rhombohedral Bi2SeTe2 (R3m) by rev-vdW-DF2 -> ΔE_f -0.28 eV/atom [observed: Bi2SeTe2 (R-3m): formation enthalpy -101.6 kJ/mol (powder, 298 K, EMF of concentration cells)]
tetragonal AlHfMg2 (P4/mmm), constrained to the Mg2HfIn lattice by LDA -> electronic density of states near the Fermi level (within about 0.2 eV) 0.468 states/eV per atom, average v_F 4.984 10⁵ m/s
GeSn8C (Cm) by GAM -> electronic density of states near the Fermi level (within about 0.2 eV) 0.150 states/eV per atom
tetragonal Ga3Au4La (P4/mmm) by PET-OMAD-S (machine-learned potential) -> arithmetic mean of the Voigt and Reuss shear moduli 18.72 GPa, Young's modulus (Voigt–Reuss–Hill average) 52.77 GPa, elastic modulus C11 126.4 GPa, elastic modulus C12 66.80 GPa, elastic modulus C13 85.84 GPa, elastic modulus C33 156.5 GPa
orthorhombic Hf3SiO (Cmcm) by r2SCAN -> mass density 12.18 g/cm³, average nearest-neighbor distance 2.351 Å, unit-cell edge length a 3.434 Å, b 11.00 Å, cell length c 8.369 Å, average Hf-site bond length (2 nearest neighbors) 2.304 Å
carbon dioxide phase I by rVV10 -> arithmetic mean of the Voigt and Reuss shear moduli 4.81 GPa, Young's modulus (Voigt–Reuss–Hill average) 12.61 GPa, energy relative to the Cmce phase -7.75 meV per atom, ν_H 0.312 [observed: Young's modulus 13.12 GPa (solid, 80 K), Poisson's ratio 0.26 (80 K)]
LuS2 (C2/m) by PBEsol -> θ_D^el 285.6 K
tetragonal Mn2BaPSb (I4mm), moments aligned ferromagnetically by PBEsol -> ΔE_f -0.54 eV/atom
triclinic C6H23N3NiO7S (P-1) by rVV10 -> highest spin moment of any atom 1.573 μB
orthorhombic CFN (Pmmn) by r2SCAN+D3(BJ) -> lowest zone-centre optic mode frequency (negative when imaginary) 63.74 cm^-1, relative permittivity ε_r (electronic contribution, averaged over directions) 1.841, long-wavelength refractive index n_∞ averaged over polarisation directions 1.357
orthorhombic AlGaIn2N4 (Amm2) by revTPSS -> average volume per atom 13.3 Å3/atom
triclinic AgSb2Br12 (P-1), +1.2% biaxial strain parallel to (001) by r2SCAN+D3(BJ) -> electronic density of states near the Fermi level (within about 0.4 eV) 0.398 states/eV per atom, E_strained − E_unstrained 0.632 meV per atom, half-trace of the in-plane stress tensor (compression negative) 0.288 GPa
trigonal VWTa2Te8 (P3m1), +1.6% biaxial strain parallel to (0001), zero out-of-plane strain by HSE06 (remark: doubtful: the k-mesh, or the interpolation on it, may be too coarse) -> net magnetic moment μ 0.17 Bohr magnetons per atom
L12 Pd3La (Pm-3m) by rev-vdW-DF2 -> compression modulus 116 GPa
tetragonal FeTa2Si2 (P4/mbm) by r2SCAN -> unit-cell edge length a 5.888 Å, cell length c 4.066 Å, mass density 11.16 g/cm³, average nearest-neighbor distance 2.401 Å, minimum first-shell distance around Fe 2.267 Å, maximum distance from Fe to its first-shell neighbors 2.267 Å
orthorhombic InPdV2Nb2 (Cmm2), uniaxial strain ε = -0.8% along [010] by PBEsol -> average volume per atom 15.9 Å3/atom
tetragonal Co5Pt2Fe7 (P4/mmm) by PBEsol -> calculated electronic band gap 0.00 eV
orthorhombic NiZr3O (Cmcm), +2.25% biaxial strain parallel to (010) by r2SCAN -> average volume per atom 16.5 Å3/atom
trigonal Y2BaSe3 (P-3m1), P-3m1 ordering by HSE06 -> calculated electronic band gap 0.00 eV
orthorhombic BiPd2 (Cmc21), constrained to the Pd2Sb lattice by r2SCAN -> electronic density of states near the Fermi level (within about 0.4 eV) 0.302 states/eV per atom, arithmetic mean of the Voigt and Reuss shear moduli 36.50 GPa, Young's modulus (Voigt–Reuss–Hill average) 102.3 GPa, ν_H 0.401, polycrystalline longitudinal elastic wave velocity v_l 4.085 km s⁻¹, transverse acoustic velocity v_T in polycrystalline form 1.658 km s⁻¹
rhombohedral PbS (lead monosulfide) (R3m) by HISS -> average volume per atom 31.6 Å3/atom [observed: PbS (Fm-3m): volume 25.91 Å³/atom (150 K, diffraction)]
V2TiSi2C5 (P3m1), +1% biaxial strain in the (0001) plane, other dimensions held by r2SCAN -> E_strained − E_unstrained 3.345 meV per atom, half-trace of the in-plane stress tensor (compression negative) 4.787 GPa
orthorhombic PVO4 (Cmcm), parallel (FM) spin order by PBEsol -> unit-cell edge length a 5.207 Å, b 7.812 Å, cell length c 6.277 Å, mass density 3.796 g/cm³, average nearest-neighbor distance 1.607 Å [observed: PVO4 (Cmcm): a = 5.232, b = 7.774, c = 6.285 Å (diffraction, on the paper's own axes)]
orthorhombic Lu4CO3 (Cmmm), -3% biaxial strain parallel to (001) by MACE-MPA-0 (machine-learned potential) -> E_strained − E_unstrained 24.89 meV per atom, half-trace of the in-plane stress tensor (compression negative) -10.94 GPa